First-principles data

hcp magnesium metal; GGA-PBE; density of states within about 0.2 eV of the Fermi level 0.432 states/eV per atom; Drude plasma energy (mean over directions) 7.770 eV; Drude plasma energy (in the basal plane) 7.588 eV; Drude plasma energy (along c) 8.121 eV; resistivity times mean free path, ρλ (mean over directions) 9.368 10⁻¹⁶ Ω m²; resistivity times mean free path, ρλ (in the basal plane) 9.662 10⁻¹⁶ Ω m²
ordered In0.5Ga0.5N (space group P-6m2); GGA-PBE (remark: doubtful); density of states within about 0.2 eV of the Fermi level 0.012 states/eV per atom
D022 zirconium trialuminide, with the lattice vectors of ZrGa3; GGA-PBE; density of states within about 0.2 eV of the Fermi level 0.318 states/eV per atom
Ta2TiC3 (space group P-3m1), -1.2% uniaxial strain along [0001]; GGA-PBEsol; density of states within about 0.2 eV of the Fermi level 0.310 states/eV per atom
NiPd3FeMn3 (space group Imm2), +3% uniaxial deformation along [100], cell otherwise fixed; GGA-PBEsol (remark: not the ground state); density of states within about 0.2 eV of the Fermi level 0.818 states/eV per atom; spin polarisation near the Fermi level -62.66 %; largest spin moment on one atom 3.715 μB; energy relative to the unstrained cell 7.099 meV/atom; uniaxial stress, positive in tension 5.691 GPa
HgNaP (space group P63mc), with the lattice vectors of NaSnP; GGA-PBEsol; density of states within about 0.2 eV of the Fermi level 0.594 states/eV per atom; elastic constant C11 -6.35 GPa; elastic constant C12 -8.61 GPa; elastic constant C13 12.06 GPa; elastic constant C33 9.50 GPa; elastic constant C44 -1.07 GPa
NbSi3C4 (space group P3m1); GGA-PBE; density of states within about 0.2 eV of the Fermi level 0.322 states/eV per atom
MoNbTa2C4 (space group Cm), +2.4% equibiaxial strain in (001); optB88-vdW; density of states within about 0.2 eV of the Fermi level 0.346 states/eV per atom
Ga4N2PAs (space group P3m1), +2.25% uniaxial deformation along [0001], cell otherwise fixed; r²SCAN; density of states within about 0.2 eV of the Fermi level 0.074 states/eV per atom
AlB2-type TaB2 (space group P6/mmm), +2.25% shear strain between [11-20] and [1-100]; GGA-PBEsol; density of states within about 0.2 eV of the Fermi level 0.340 states/eV per atom; mean Fermi velocity 8.556 10⁵ m/s
Ti2Ni3PtSi2 (space group Pm), -1.2% uniaxial strain parallel to [001]; GGA-PBEsol; density of states within about 0.2 eV of the Fermi level 0.469 states/eV per atom; energy relative to the unstrained cell 0.376 meV/atom; uniaxial stress, positive in tension -0.874 GPa
CrTaCN (space group R3m); GGA-PBE (remark: doubtful); density of states within about 0.2 eV of the Fermi level 0.194 states/eV per atom; spin polarisation near the Fermi level -87.43 %
ZrSnS2Se2 (space group P2/m), +3% biaxial strain in the (100) plane, other dimensions held; optB88-vdW (remark: doubtful: the average over energy may be far from the value at the Fermi level itself, and can even change the other way); density of states within about 0.2 eV of the Fermi level 0.227 states/eV per atom
Co (space group Fm-3m), +2.4% biaxial strain in the (001) plane; GGA-PBEsol; density of states within about 0.2 eV of the Fermi level 1.176 states/eV per atom; mean Fermi velocity 3.664 10⁵ m/s; spin polarisation near the Fermi level -74.33 %; largest spin moment on one atom 1.642 μB; energy relative to the unstrained cell 9.192 meV/atom; mean in-plane stress, positive in tension 5.537 GPa; vs experiment: Co (cubic close-packed (fcc), nanocrystalline, Fm-3m): ordered moment 1.8 μB (film, 21.6 nm, for Co, 300 K, SQUID magnetometry)
AlOsBa2O6 (space group Fm-3m); LDA (remark: not the ground state); density of states within about 0.2 eV of the Fermi level 0.566 states/eV per atom; spin polarisation near the Fermi level 0.88 %; largest spin moment on one atom 0.907 μB
RuV2CoO6 (space group R3), +2% equibiaxial strain in (0001); GGA-PBEsol; density of states within about 0.2 eV of the Fermi level 0.525 states/eV per atom; spin polarisation near the Fermi level 99.63 %; largest spin moment on one atom 1.024 μB; energy relative to the unstrained cell 4.485 meV/atom; mean in-plane stress, positive in tension 3.907 GPa
Sn2CuAg5 (space group Pmm2), -2% equibiaxial strain in (100); revTPSS (remark: doubtful); density of states within about 0.2 eV of the Fermi level 0.239 states/eV per atom
MnSi (space group F-43m); GGA-PBEsol; density of states within about 0.2 eV of the Fermi level 0.632 states/eV per atom; mean Fermi velocity 4.561 10⁵ m/s; spin polarisation near the Fermi level -16.96 %; largest spin moment on one atom 2.513 μB; energy relative to the P213 structure 1391 meV/atom; vs experiment: MnSi (cubic B20, P213): ordered moment 0.4 μB (for Mn, helimagnetic ordered state)
GaVGe2 (space group R3m), on the lattice of InVGe2; r²SCAN; density of states within about 0.2 eV of the Fermi level 0.482 states/eV per atom; mean Fermi velocity 4.411 10⁵ m/s
TiHf3CN3 (space group P4mm), -1% equibiaxial strain in (110); r²SCAN; density of states within about 0.2 eV of the Fermi level 0.303 states/eV per atom; energy relative to the unstrained cell 4.835 meV/atom; mean in-plane stress, positive in tension -6.791 GPa
Ni6MoZr (space group Pmm2); LAK; density of states within about 0.2 eV of the Fermi level 0.766 states/eV per atom
Cd4KAs3 (space group R-3m); LDA; density of states within about 0.2 eV of the Fermi level 0.041 states/eV per atom
Nb2CN (space group P3m1), (0001) biaxial strain, ε_∥ = +3%, ε_⊥ = 0; GGA-PBE; density of states within about 0.2 eV of the Fermi level 0.702 states/eV per atom
TiWSi2 (space group Pmc21), +2% uniaxial strain parallel to [001]; GGA-PBE; density of states within about 0.2 eV of the Fermi level 0.724 states/eV per atom